Formula & Symmetry & System & experimental value & Theory & Remark & Result \\
\hline
wurtzite beryllium monoxide & P6$_3$mc & +1% (0001) biaxial strain & unstrained BeO (wurtzite, P63mc): band gap = 10.6 eV & PBE & - & calculated energy band gap 7.43 eV \\
GeSnSe$_4$ & - & 2D form & - & PBE & - & VBM depth below vacuum 5.82 eV \\
Zn$_3$SiO$_5$ & P4/nmm & +0.5% (001) biaxial strain & - & PET-OMAD-S (machine-learned potential) & - & volume per atom 10.6 Å³ per atom \\
chalcopyrite copper aluminium disulphide & - & - & band gap = 3.46 eV (chalcopyrite) & PBEsol & - & calculated min. direct gap 1.707 eV \\
SnS & P63/mmc & - & SnS (Pnma): volume = 24.54 Å³/atom (diffraction) & RPBE & - & volume per atom 26.6 Å³ per atom \\
PdPt$_3$Ge$_2$Si$_2$ & Pm & +3% biaxial strain in (001), no Poisson relaxation & - & PBEsol & - & mean nearest-neighbour (NN) spacing 2.472 Å; minimum first-shell distance around Ge 2.505 Å; maximum first-shell Ge–neighbour separation r$_{max}$ 3.075 Å \\
Zn$_5$CdO$_6$ & Cm & -3% (010) biaxial strain & - & PBE & - & calculated energy band gap 0.46 eV \\
Al$_4$As$_3$Sb & Cm & - & - & LDA & - & lowest zone-centre optic mode frequency (negative when imaginary) 61.71 1/cm \\
zinc monoxide & - & 2D form & - & PBE0@PBE & - & EA 2.97 eV \\
GaCu$_3$Ni$_3$Ta & Pmmm & -2.4% [100] uniaxial strain & - & r²SCAN & - & density of electronic states g(E) within roughly 0.2 eV on either side of the Fermi level 0.940 states/eV per atom \\
GeSiO$_4$ & P6$_3$ & -1.5% [0001] uniaxial strain & - & PBEsol & - & volume per atom 16.5 Å³ per atom \\
NbSrO$_3$ & Pm$\bar{3}$m & under 20 GPa pressure & - & PET-MAD-S 1.6 (machine-learned potential) & without LO-TO splitting & highest-frequency Γ mode without LO–TO splitting 799 1/cm \\